First-principles data

Task: estimate the HSE06 hybrid DFT result for β-SbO2.
Answer: calculated minimum direct band gap 3.461 eV
When SbO2 (Pna21) is measured, the band gap is 3.26 eV (powder, UV-vis absorption at room temperature).

Q: What does SevenNet-0 (machine-learned potential) give for ThCr2Si2-type Ir2YSi2 (under an applied pressure of 6 GPa) (remark: without LO-TO splitting)?
A: The highest phonon wavenumber at q = 0 (without LO–TO splitting) is 450 cm^-1.